Task: estimate the r2SCAN result for CaGeSn2O6 in P4/mmm (remark: doubtful).
Answer: m<sub>e</sub>* 0.65 m0

Q: What does PBEsol give for CaCdBiF in P4/nmm?
A: The isotropic shear modulus μ (Hill approximation) is 18.59 GPa, the polycrystalline Young's modulus (Hill) is 49.24 GPa, the elastic stiffness coefficient c<sub>11</sub> is 88.85 GPa, the elastic stiffness coefficient c<sub>12</sub> is 28.08 GPa and the elastic stiffness coefficient c<sub>13</sub> is 32.52 GPa.

Task: estimate the PBE result for In<sub>2</sub>ScAlN<sub>4</sub> in Cm, no. 8 (+1% uniaxial strain along [100]).
Answer: m<sub>e</sub>* 0.18 m0

Task: estimate the PET-OMAD-S (machine-learned potential) result for Hf2ZrNb2N5 in R3m.
Answer: isotropic shear modulus μ (Hill approximation) 146.7 GPa, polycrystalline Young's modulus (Hill) 369.0 GPa, elastic stiffness coefficient c<sub>11</sub> 430.0 GPa, elastic stiffness coefficient c<sub>12</sub> 134.8 GPa, elastic stiffness coefficient c<sub>13</sub> 191.9 GPa and elastic stiffness coefficient c<sub>33</sub> 388.7 GPa

Task: estimate the PBEsol result for CrFePd<sub>2</sub>P<sub>2</sub> in P-62m, no. 189 (on the lattice of CrFeNi2P2).
Answer: density of states within about 0.4 eV of the Fermi energy 0.713 states/eV per atom, spin polarization near the Fermi level -20.14 % and largest local spin magnetic moment μ<sub>spin</sub> 1.665 μB

Q: What does PET-MAD-S 1.6+D3(BJ) (machine-learned potential) give for KTaO<sub>3</sub> in R-3, no. 148?
A: The volume is 15.0 Å³ per atom.
Experimentally, KTaO3 (Pm-3m) has a volume of 12.69 Å³/atom (298 K, diffraction).

Task: estimate the PBEsol result for BaSrSi4 in I-4m2 (+1.5% biaxial strain in the (001) plane).
Answer: density of states within about 0.2 eV of the Fermi energy 0.308 states/eV per atom, strain energy per atom 3.433 meV atom⁻¹ and direction-averaged in-plane stress σ<sub>ip</sub> (positive for tension) 1.550 GPa

Task: estimate the SCAN result for VWC<sub>2</sub> in Pmm2, no. 25 (-4.5% biaxial strain in the (001) plane).
Answer: computed band-gap energy 0.00 eV

Q: What does revPBE give for GaGeSbTe<sub>4</sub> in I-4m2, no. 119 (remark: doubtful: it includes the strain energy of another functional's geometry)?
A: The ΔE<sub>f</sub> is 0.01 eV atom⁻¹.

Task: estimate the PET-OMAD-S (machine-learned potential) result for a 2D form of HfSe<sub>2</sub> (-1% biaxial strain in its plane).
Answer: strain energy per atom 2.319 meV atom⁻¹ and average in-plane stress (tensile positive) -1.005 N/m

Task: estimate the PBE result for GeSc<sub>2</sub>SeTe<sub>3</sub> in Imm2, no. 44 (+4.5% biaxial strain in the (100) plane).
Answer: computed minimum vertical band gap 0.679 eV

Q: What does r2SCAN give for Rb<sub>6</sub>NiO<sub>4</sub> in P6<sub>3</sub>mc, no. 186?
A: The net magnetic moment μ is 0.18 μB/atom.

Q: What does r2SCAN give for MgVAsO<sub>6</sub> in Cm, no. 8 (at 1.5 GPa) (remark: doubtful)?
A: The m<sub>e</sub>* is 2.80 m0.

Task: estimate the r2SCAN result for Fe2PtCo in Pmm2 (remark: doubtful: it includes the strain energy of another functional's geometry).
Answer: ΔE<sub>f</sub> -0.16 eV atom⁻¹

Task: estimate the GFN1-xTB (tight binding) result for SnSiGe2 in Pmm2 (at 2 GPa) (remark: without LO-TO splitting).
Answer: top zone-centre optical mode 355 cm^-1

Q: What does PBEsol give for Pd<sub>3</sub>AuSn<sub>2</sub> in P-3m1, no. 164?
A: The volume is 17.0 Å³ per atom.